First-principles data

rhombohedral C2SiTa(11-20) (space group R3m), 4.8-Å-thick slab
functional: PBEsol
average DOS within approximately ±0.2 eV of the Fermi level: 0.284 states/eV per atom

rhombohedral BiSb3Se6 (space group R3m)
functional: LDA
B0: 48 GPa

orthorhombic tantalum pentoxide(010) (space group Cmmm), 13.0-Å-thick slab
functional: SCAN
remark: doubtful: it includes the strain energy of another functional's geometry
E_surf: 0.81 J/m2

rocksalt sodium bromide(110), 6.3-Å-thick slab
functional: AM05
electron affinity: 1.80 eV
measured: NaBr (Fm-3m): electron affinity = 0.4 eV (experimental parameter quoted from the review by Poole et al.)

rhombohedral C2LiMo(11-20) (space group R-3m), 7.7-Å-thick slab
functional: r2SCAN
work function φ: 4.80 eV

YSeH (space group P-6m2), (11-20) surface, 9.5 Å film
functional: PET-MAD-S 1.6 (machine-learned potential)
E_surf: 1.09 J/m2

tetragonal ordered PbSe0.5S0.5 (space group P4/mmm)
functional: rVV10+SOC
cell volume per atom: 28.8 Å³ per atom

orthorhombic ordered NbAs0.5P0.5(010) (space group Imm2), 5.1-Å-thick slab
functional: PBE
average DOS within approximately ±0.2 eV of the Fermi level: 0.872 states/eV per atom

rhombohedral ordered Cd0.5Zn0.5Se(11-20) (space group R3m), 8.4-Å-thick slab
functional: LDA
electron affinity: 4.40 eV

Lu3ScAu4Sn4 (space group P-43m)
functional: r2SCAN+rVV10
B0: 101 GPa

SnGe (space group R-3m), neutral Ge vacancy, 28-atom cell, Sn-rich
functional: PBE
ΔEf: 1.71 eV

monoclinic AlGaO3
functional: PBE
crystal density: 4.622 g/cm^3
average nearest-neighbour interatomic distance: 1.820 Å
unit cell dimension a: 12.27 Å
b-axis length: 3.023 Å
lattice parameter c: 5.761 Å
interaxial angle β in the conventional cell: 103.4 degrees

vacancy-ordered double perovskite Cs2SnCl6 (space group Fm-3m)
functional: LDA
cell volume per atom: 28.0 Å³ per atom
measured: volume = 30.97 Å³/atom (diffraction)

rhombohedral Pb2Rh3Se2 (space group R-3m), Pb-site Mn (Mn_Pb) (6-fold site), sublattice concentration 1/8
functional: PBEsol
average DOS within approximately ±0.4 eV of the Fermi level: 0.436 states/eV per atom
DOS spin polarization near EF: 1.77 %
M_tot per cell: 5.016 Bohr magnetons
maximum spin magnetic moment on a single atom: 4.298 Bohr magnetons

rutile-type iridium oxide, O-site P (P_O), sublattice concentration 1/16
functional: optB88-vdW
average DOS within approximately ±0.4 eV of the Fermi level: 0.483 states/eV per atom

Ga3AlIn2N6 (space group P31m)
functional: PBEsol
remark: doubtful
εs: 11.4

trigonal AlAs3GaIn (space group P3m1)
functional: PBE
unit cell dimension a: 4.162 Å
lattice parameter c: 10.22 Å

monoclinic ordered Ta0.5Nb0.5Al3 (space group C2/m)
functional: SevenNet-0 (machine-learned potential)
enthalpy of formation: -0.37 eV atom⁻¹

face-centered cubic platinum
functional: PBE
B0: 250 GPa
measured: bulk modulus = 278.3 GPa (300 K)

tetragonal HfLaNaO6Sn (space group I-4)
functional: r2SCAN
remark: doubtful
mh* (harmonic average over directions): 1.758 m_e

orthorhombic MoSi6W2(001) (space group Immm), 14.5-Å-thick slab
functional: PBE
average DOS within approximately ±0.2 eV of the Fermi level: 0.435 states/eV per atom

rhombohedral Co2O6SnTi (space group R3)
functional: r2SCAN+rVV10
remark: doubtful
mh* (harmonic average over directions): 5.818 m_e

monoclinic AgCo5Pd (space group P21/m)
functional: MACE-MPA-0 (machine-learned potential)
cell volume per atom: 12.8 Å³ per atom

PtNiTe2 (space group R3m), (11-20) surface, 3.9 Å film
functional: LDA
E_surf: 0.94 J/m2